With DFT-LDA, we obtain for tetragonal RhCu₂Ga (space group P4/mmm, #123) (remark: doubtful: differences from other cells or methods may come from unequal k-meshes, smearings or other settings) a lowest optical phonon at the zone centre (negative if imaginary) of 146.6 cm⁻¹.

Calculations on zircon-type YVO₄ (-3% (001) biaxial strain) with r2SCAN meta-GGA (remark: without LO-TO splitting) yield a highest zone-center phonon of 954 cm-1. As measured, unstrained YVO4 (I41/amd) has a highest zone-centre phonon of 891 cm⁻¹ (powder, FT-Raman).

Calculations on rhombohedral PdNi₂Ge₄ (space group R3̄m, #166) (+1.5% (0001) biaxial strain) with GAM yield a volume of 16.3 Å³/atom.

With DFT-LDA, we obtain for WSTe (space group P-6m2) a volume of 20.4 Å³/atom.